DFT results

## cubic CaMgPt4 [F-43m, no. 216]
r²SCAN-L results
volume per atom: 18 A^3/atom

## tetragonal YFeCd5 [P4/mmm, no. 123], +1.6% biaxial strain in the (110) plane
GGA-PBEsol results
remark: not the ground state
volume per atom: 22 A^3/atom

## monoclinic GaY3N4 [C2/m, no. 12]
SevenNet-l3i5 (machine-learned potential) results
volume per atom: 14 A^3/atom

## cubic V6CrGe [Pm-3, no. 200]
PET-OMat-S (machine-learned potential) results
volume per atom: 13 A^3/atom

## Rb2LiCrH6 [P-3m1]
MS2 results
volume per atom: 15 A^3/atom

## tetragonal V5Te4 [I4/m, no. 87]
GGA-PBEsol results
volume per atom: 20 A^3/atom

## monoclinic TaMoCo5Pt [C2, no. 5]
r²SCAN results
remark: doubtful
volume per atom: 12 A^3/atom

## tetragonal MgCu2TiS4 [I-4, no. 82]
LDA results
volume per atom: 19 A^3/atom

## trigonal HgMnSeTe [P3m1, no. 156]
r²SCAN results
volume per atom: 31 A^3/atom

## tetragonal Sr2RhCoSi2 [P-4m2, no. 115], +3.6% biaxial strain in the (001) plane
GGA-PBEsol results
volume per atom: 23 A^3/atom

## trigonal ZrPt3S8 [P-3m1, no. 164]
rev-vdW-DF2 results
volume per atom: 19 A^3/atom

## tetragonal LaZn3Al [I4mm, no. 107], at 2 GPa
r²SCAN results
volume per atom: 19 A^3/atom

## SnSi2O6 [C222], C222 order with 67% unlike pairs
rigid-ion Morse (force field) results
volume per atom: 17 A^3/atom

## hexagonal Y2InC [P6_3/mmc, no. 194]
HISS results
volume per atom: 23 A^3/atom

## tetragonal Mg4Ta2Pd3Pt3 [P4/mmm, no. 123]
HSE12s results
volume per atom: 16 A^3/atom

## TiRh3 [Pm-3m]
PET-MAD-S 1.6 (machine-learned potential) results
volume per atom: 14 A^3/atom
measured: volume 13.96 Å³/atom (diffraction)

## monoclinic C20H8S2 [P2_1/c, no. 14], at 3 GPa
PET-OMAD-S+D3(BJ) (machine-learned potential) results
remark: doubtful: it relaxed to a cell whose proportions differ from the given one's by over 8%
volume per atom: 9 A^3/atom
measured: C20H8S2 (P21/c) at ambient pressure: volume 10.75 Å³/atom (173 K, diffraction)

## trigonal Hf5TaVC3 [P3m1, no. 156]
PET-OMat-S (machine-learned potential) results
volume per atom: 16 A^3/atom

## stannite-type Cu2HgSiTe4, +1% uniaxial strain along [100]
GGA-PBEsol results
volume per atom: 27 A^3/atom

## PbSiN2 [I-42d]
SCAN+rVV10 results
volume per atom: 13 A^3/atom

## hcp Ni [P63/mmc]
GGA-PBEsol results
volume per atom: 10 A^3/atom
measured: Ni (Fm-3m): volume 10.94 Å³/atom (diffraction)

## TaNb2WC4 [R3m], R3m order with 10% unlike pairs
MACE-MPA-0 (machine-learned potential) results
volume per atom: 11 A^3/atom

## tetragonal ordered Ir3In0.5Al0.5 [P4/mmm, no. 123]
HSE12s results
volume per atom: 14 A^3/atom

## monoclinic ordered In0.5Ga0.5Al2NAs2 [C2/m, no. 12]
r²SCAN results
volume per atom: 15 A^3/atom